{"formula": "In5AlAs6 (indium aluminum arsenide)", "sg": "Cm", "case": "+1.5% uniaxial strain along [100]", "xc": "DFT-PBE", "mean atomic volume [Å3/atom]": 28.7}
{"formula": "Pb2SnNb3O9 (lead tin niobium oxide)", "sg": "P-3m1", "xc": "DFT-PBEsol", "mean atomic volume [Å3/atom]": 13.1}
{"formula": "Mg2Zn3O5 (magnesium zinc oxide)", "sg": "I-4m2", "case": "+1.5% uniaxial strain along [001]", "xc": "DFT-PBEsol", "mean atomic volume [Å3/atom]": 11.9}
{"formula": "Zn4SnSiO8", "sg": "F-43m", "xc": "rigid-ion Morse (force field)", "mean atomic volume [Å3/atom]": 10.5}
{"formula": "Au-Ag-Pd-In compound AuAg2PdIn", "sg": "R3m", "xc": "SevenNet-l3i5 (machine-learned potential)", "mean atomic volume [Å3/atom]": 18.5}
{"formula": "Mg2ZnO3 (magnesium zinc oxide)", "sg": "I4/mmm", "case": "-0.8% uniaxial strain along [100]", "xc": "rigid-ion Morse (force field)", "mean atomic volume [Å3/atom]": 9.3}
{"formula": "SrLi4CTe", "sg": "R3m", "case": "at 6 GPa", "xc": "rSCAN", "mean atomic volume [Å3/atom]": 15.8}
{"formula": "GdN", "sg": "Fm-3m", "expt.": "volume = 15.62 Å³/atom (diffraction)", "xc": "PET-OMat-S (machine-learned potential)", "mean atomic volume [Å3/atom]": 15.5}